First-principles data

crystal	space group	theory	bulk elastic modulus [GPa]	observed
Pd3Se	Cmcm, #63	r2SCAN	112	-
Co2RhTa	P4/mmm, #123	r2SCAN	226	-
AuGe4Rb3	Pmmn, #59	r2SCAN	20	-
half-Heusler BiLuNi	-	r2SCAN	93	-
Fe5IrTi6	Immm, #71	r2SCAN	91	-
B2HoRh3	P6/mmm, #191	r2SCAN	229	-
CaInNSr2	P4/mmm, #123	r2SCAN+rVV10	46	-
FeNiB2	Amm2	r2SCAN	262	-
Pt4Si4Sr3	Immm, #71	r2SCAN	102	-
GeHf2Nb	P4/mmm, #123	r2SCAN	135	-
YCu7O12	Im-3	r2SCAN	210	-
Pd2AuBi	Fm-3m	r2SCAN	132	-
AlInMgS4	Imma, #74	r2SCAN	83	-
PrPtSi	I41md, #109	r2SCAN	121	-
PbFCl-type barium bromide fluoride	-	r2SCAN+rVV10	45	bulk modulus = 42 GPa (powder, high-pressure X-ray diffraction)
As2CaNiV	I-4m2, #119	r2SCAN	72	-
In3Se2	R-3m, #166	r2SCAN+rVV10	42	-
HgIn4Te3	Pmn21, #31	r2SCAN+rVV10	31	-
half-Heusler HfIrBi	F-43m	r2SCAN	151	-
MoNb2Zr	Immm, #71	r2SCAN	160	-
Fe4MoZr	F-43m, #216	r2SCAN	160	-
K2NiP2	Cmcm	r2SCAN	27	-
Mn4NbV	F-43m, #216	r2SCAN	98	-
Ga3Pt4ScY2	P-4m2, #115	r2SCAN	134	-
As2P3SbY6	C2/m, #12	r2SCAN	82	-
neodymium metaphosphate	C2221, #20	r2SCAN	76	-
Ag3Ge5P6	I-43m, #217	r2SCAN	73	-
LaPtIn2	Cmcm	r2SCAN	85	-
B6HfTa4	Cmmm, #65	r2SCAN	291	-
BaO3	Aea2, #41	r2SCAN	54	-
CoGeSe	P21, #4	r2SCAN	124	-
HfSnTa	I4/mmm, #139	r2SCAN	142	-